TPSS predicts that Rh3Co in Pm-3m has an atomic volume of 13 Å3/atom.

r²SCAN+D3(BJ) predicts that zinc-blende MgSe in F-43m (+2.4% biaxial strain in the (111) plane) has an atomic volume of 27 Å3/atom.

PET-MAD-S 1.6 (machine-learned potential) predicts that NaCu2VSe4 in P-42m has an atomic volume of 27 Å3/atom.

r²SCAN+D3(BJ) predicts that Ga3AsSe3Te3 in R3m has an atomic volume of 24 Å3/atom.

r2SCAN predicts that PtAg2Cu3 in P2/m has an atomic volume of 14 Å3/atom.

r2SCAN predicts that Ca2LaInN in P4/mmm has an atomic volume of 25 Å3/atom.

r2SCAN gives Pt3Zn in P4/mmm an atomic volume of 15 Å3/atom. When Pt3Zn (Pm-3m) is measured, the volume is 14.75 Å³/atom (diffraction).

PET-OMat-S (machine-learned potential) predicts that LiTiPtTl in F-43m has an atomic volume of 17 Å3/atom.

HISS predicts that Hf2Ta2Al3 in P6/mmm has an atomic volume of 18 Å3/atom.

SevenNet-l3i5 (machine-learned potential) gives ordered AuSn0.75Ge0.25As in P1 an atomic volume of 26 Å3/atom.

PET-OMat-S (machine-learned potential) predicts that AgCuSn in Cc has an atomic volume of 18 Å3/atom.

r2SCAN predicts that AlSb3Nb4O16 in P1 has an atomic volume of 14 Å3/atom.

r²SCAN+rVV10 gives TaPd2Zn in P4/mmm an atomic volume of 15 Å3/atom.

r²SCAN+D3(BJ)-ATM predicts that HfNb2Au9 in P-3m1 has an atomic volume of 18 Å3/atom.

LDA gives WMo2Se2Te4 in P-6m2 an atomic volume of 23 Å3/atom.

mBEEF gives Sc3GeC in Pm-3m an atomic volume of 18 Å3/atom.

MACE-MPA-0 (machine-learned potential) predicts that Pt3Cd in Pm-3m has an atomic volume of 16 Å3/atom.

PET-OMAD-S (machine-learned potential) gives Ba6Se3TeS2 in C2/m an atomic volume of 35 Å3/atom.

mBEEF gives SrPdBr6 in R-3m an atomic volume of 36 Å3/atom.

HSE06 gives BaSrCuAs2 in Cmc21 (remark: doubtful: this method may have relaxed the cell to another structure than the given one) an atomic volume of 29 Å3/atom.

mBEEF predicts that ZrAuCu4 in F-43m has an atomic volume of 14 Å3/atom.

PBEsol+D3(BJ) predicts that antiperovskite Sr3PbO in Pm-3m (+2% biaxial strain parallel to (110)) has an atomic volume of 27 Å3/atom. When unstrained Sr3PbO (Pm-3m) is measured, the volume is 27.32 Å³/atom (diffraction).

r2SCAN gives Ga4Al2N3P3 in C222 an atomic volume of 15 Å3/atom.

r2SCAN gives CaMg3Se4 in Cm an atomic volume of 28 Å3/atom.